DFT (PBE) gives ordered Hf0.5Zr1.5Co (No. 227) a total magnetic moment per atom of 0.00 μB per atom.
DFT (r2SCAN) predicts that Cl12 Ni1 Ta2 (No. 2) has a total magnetic moment per atom of 0.13 μB per atom.
DFT (PBEsol) predicts that Gd1 K1 O6 Ru2 (No. 123) (remark: doubtful) has a total magnetic moment per atom of 0.76 μB per atom.
hybrid DFT (HSE06) predicts that Cu1 Mn1 O2 (No. 2) ([100] axis strained uniaxially by +1%) has a total magnetic moment per atom of 0.00 μB per atom.
rev-vdW-DF2 gives Fe1 Ge2 Nb1 (No. 59) (magnetic configuration: parallel) a total magnetic moment per atom of 0.66 μB per atom.
WC predicts that YFe2C6 (P6/mmm) (on the lattice of YFe2O6) has a total magnetic moment per atom of 0.44 μB per atom.
r²SCAN-L predicts that iron (Fe) (No. 225) (remark: doubtful: the cell isn't fully relaxed) has a total magnetic moment per atom of 2.46 μB per atom. In the lab, Fe (bcc ferrite (α)) shows a saturation moment per atom of 2.22 μB.
DFT-LDA predicts that MnB4 (Immm) (spins up-up-down) has a total magnetic moment per atom of 0.03 μB per atom.
DFT-LDA predicts that chromium nitride (CrN) (No. 139) ([100] axis strained uniaxially by -3%) has a total magnetic moment per atom of 0.00 μB per atom.
DFT (r2SCAN) gives MoMnCu6 (P-6m2) (on the lattice of MoMnCo6) a total magnetic moment per atom of 0.52 μB per atom.
r²SCAN+SOC gives Fe2CoGe (F-43m) (-2% biaxial strain in the (110) plane) a total magnetic moment per atom of 1.39 μB per atom. Experimentally, unstrained Fe2CoGe (F-43m) has a saturation moment per atom of 1.35 μB (polycrystal, 5 K, SQUID magnetometry at 5 T).
hybrid DFT (HSE06) predicts that Sr3Li2Fe2O5Se2 (I4/mmm) has a total magnetic moment per atom of 0.71 μB per atom.
DFT (r2SCAN) predicts that Al1 In2 O6 V1 (No. 146) has a total magnetic moment per atom of 0.20 μB per atom.
DFT (r2SCAN) predicts that Au1 Cr1 Te2 (No. 8) (fixed AgCrTe2 cell) has a total magnetic moment per atom of 0.00 μB per atom.
hybrid DFT (HSE06) predicts that Rb2MnF5 (P4/mmm) (on the lattice of Cs2MnF5) has a total magnetic moment per atom of 0.50 μB per atom.
BEEF-vdW gives Co3Ni2Cu (P4mm) a total magnetic moment per atom of 1.03 μB per atom.